Calculated properties

[WC] Li3H2F (P-3m1, no. 164): orientationally averaged effective hole mass (harmonic average) = 1.041 m0
[optB86b-vdW] AgZn2Ga (R3m, no. 160) (remark: doubtful: it includes the strain energy of another functional's geometry): formation energy per atom = 0.00 eV atom⁻¹
[HSE06+D3(BJ)] Bi3S3O2 (I4/mmm), +2.4% biaxial strain in the (001) plane: calculated band-gap energy = 0.74 eV
[MS2] rock-salt GaP (Fm-3m): volume per atom = 16.8 Å³/atom; vs experimental value: GaP (F-43m): volume 20.24 Å³/atom (diffraction)
[SevenNet-l3i5 (machine-learned potential)] Sc2Mn2Ni3Rh (Fmmm, no. 69): volume per atom = 14.2 Å³/atom
[DFT (PBEsol)] MgPtPd2 (P4/mmm, no. 123), biaxially strained by +2% in the (001) plane (remark: without LO-TO splitting): highest-frequency Γ mode without LO–TO splitting = 271 cm^-1
[vdW-DF2] BaLaTi2O5 (P4/mmm, no. 123) (remark: doubtful: it includes the strain energy of another functional's geometry): formation energy per atom = -3.32 eV atom⁻¹
[HSE06 hybrid DFT] RhPdZnAl (P4mm, no. 99): N(E) within ~0.2 eV of E_F = 0.213 states/eV per atom, average electron speed at the Fermi level = 8.069 10⁵ m/s, polycrystalline shear modulus in the Voigt-Reuss-Hill approximation = 72.37 GPa, aggregate Young's modulus Y (VRH) = 190.9 GPa, c11 = 245.3 GPa, c12 = 147.4 GPa
[r2SCAN meta-GGA] gallium monoselenide (GaSe) (Fm-3m, no. 225): mass density = 6.032 g cm⁻³, average nearest-neighbor distance = 2.735 Å, length of lattice vector a = 5.471 Å, average distance from the Ga site to its 6 nearest neighbors = 2.735 Å; vs experimental value: GaSe (phase not stated): density 5 g/cm³
[r2SCAN meta-GGA] VPd2Ni2 (C2/m) (remark: without LO-TO splitting): highest-frequency Γ mode without LO–TO splitting = 244 cm^-1
[DFT (PBEsol)] ZrAgCu (I4mm, no. 107) (remark: without LO-TO splitting): highest-frequency Γ mode without LO–TO splitting = 213 cm^-1
[r2SCAN+D3(BJ)] HfZrTiS2Se4 (Cm, no. 8): formation energy per atom = -1.57 eV atom⁻¹
[rigid-ion Morse (force field)] baria (BaO) (P63/mmc, no. 194): softest optical mode frequency at q = 0 (negative if unstable) = 66.72 cm^-1
[r2SCAN meta-GGA] Nb2ZnGa5 (Cmmm, no. 65), constrained to the Hf2ZnGa5 lattice: N(E) within ~0.2 eV of E_F = 0.276 states/eV per atom
[r2SCAN meta-GGA] LaPdCuZn (R3m, no. 160), biaxially strained by -3.6% in the (11-20) plane: N(E) within ~0.2 eV of E_F = 0.529 states/eV per atom, average electron speed at the Fermi level = 5.230 10⁵ m/s, average in-plane stress (tensile positive) = -5.103 GPa
[DFT-LDA] SrMg2H6 (P-31m, no. 162), biaxially strained by -1.5% in the (11-20) plane: calculated band-gap energy = 2.48 eV
[HSE06 hybrid DFT] SrAlGaB2O7 (R3, no. 146): volume per atom = 14.3 Å³/atom
[MGGAC] Ag2Al2S3Se (C2): electron effective mass m* = 0.26 m0
[r2SCAN meta-GGA] CaSn2Te3 (Immm, no. 71): formation energy per atom = -0.79 eV atom⁻¹
[HSE06 hybrid DFT] In5AlGa2N8 (Cm) (remark: doubtful: it includes the strain energy of another functional's geometry): mixing energy relative to In5Al3N8 and In5Ga3N8 in the Cm structure = 1.583 meV per atom
[r2SCAN meta-GGA] SbInS3 (R3c): c44 = 5.74 GPa
[r2SCAN meta-GGA] CdSiAsP (I212121, no. 24), constrained to the ZnSiAsP lattice: calculated minimum direct band gap = 1.639 eV
[r2SCAN-L] Li3O (P-31m, no. 162), constrained to the Ag3O lattice: calculated band-gap energy = 0.00 eV
[DFT (PBEsol)] Y2HfP3 (P-3m1, no. 164): compression modulus = 111 GPa